Calculated properties

Within SevenNet-l3i5 (machine-learned potential), orthorhombic Hf2ZrNbO8 [Pmm2] (-1.5% uniaxial strain along [100]) is found to have a strain-induced change in total energy of 1.561 meV atom⁻¹ and a uniaxial stress (tension positive) of -2.926 GPa.
rutile magnesium difluoride [P42/mnm] (at 2.5 GPa) was studied in r2SCAN, where its melting temperature Tm equals 1673 K. As measured, MgF2 (P42/mnm) at ambient pressure has a melting point of 1536 K (CRC Handbook value).
trigonal ScAl3O6 [P-3m1] was studied in PBE (remark: doubtful), where its electron effective mass equals 1.94 m₀.
Within r2SCAN, trigonal CdSiNSb [P3m1] (at 1.5 GPa) is found to have an a of 3.854 Å, a cell parameter along the c axis of 6.468 Å, a ρ of 5.513 g/cm^3, a ⟨dNN⟩ of 2.066 Å, a min. Sb–1NN distance of 2.563 Å and a maximum first-shell Sb–neighbour separation r_max of 2.855 Å.
A free-standing 2D crystal of Sb2SeTe2 (-1.5% uniaxial strain along a shortest lattice vector) was studied in PBEsol, where its electron effective mass equals 0.11 m₀.
orthorhombic Ta3Al5 [Pmmm] (+1% biaxial strain in the (001) plane) was studied in PBE, where its calculated bandgap energy equals 0.00 eV.
Within PBE, rhombohedral K3CO3F [R-3c] is found to have an a of 7.570 Å, a cell parameter along the c axis of 16.41 Å, a ρ of 2.401 g/cm^3, a ⟨dNN⟩ of 1.972 Å, a min. C–1NN distance of 1.304 Å and a maximum first-shell C–neighbour separation r_max of 1.304 Å. Experiment gives it a = 7.418, c = 16.392 Å (diffraction).
monoclinic SnGeSi2O8 [C2] (+3% biaxial strain in the (001) plane) was studied in HSE06@PBE, where its calculated minimum vertical band gap equals 5.137 eV.
Within LDA, rhombohedral TiWC2 [R-3m] is found to have a N(E) within ~0.2 eV of EF of 0.355 states/eV per atom.
Within PBE, Cd5S3Se2 [R3m] is found to have a ρ of 4.908 g/cm^3, a ⟨dNN⟩ of 2.594 Å, an a of 4.274 Å, a cell parameter along the c axis of 52.37 Å and an average of the 4 shortest interatomic distances from the Cd site of 2.619 Å.
hexagonal Zr2Al3C4 [P63/mmc] (+2% biaxial strain in the (11-20) plane, other dimensions held) was studied in PBE, where its N(E) within ~0.4 eV of EF equals 0.117 states/eV per atom, its strain-induced change in total energy equals 12.98 meV atom⁻¹ and its ⟨σ∥⟩ (tension positive) equals 8.325 GPa.
Within PBE, tetragonal hafnium orthosilicate [P-4m2] is found to have a mean atomic volume of 10.5 A^3/atom. In experiments on HfSiO4 (I41/amd), the volume is 10.73 Å³/atom (diffraction).
Within PBE, ScTe2Sb3Se [R3m] (-1% biaxial strain in the (10-10) plane) is found to have a strain-induced change in total energy of 1.158 meV atom⁻¹ and a ⟨σ∥⟩ (tension positive) of -0.637 GPa.
orthorhombic TaNb3As2Sb2 [Pmm2] was studied in PBEsol, where its mean atomic volume equals 19.0 A^3/atom.
Within r2SCAN, monoclinic Zr2WAlN4 [Cm] is found to have a ρ of 8.400 g/cm^3, a ⟨dNN⟩ of 2.085 Å, an a of 11.84 Å, a lattice constant b of 2.998 Å, a cell parameter along the c axis of 5.312 Å and a conventional unit cell angle β of 109.5 deg.
Within LDA, orthorhombic AlB2N3 [Fmm2] is found to have a calculated minimum vertical band gap of 2.369 eV.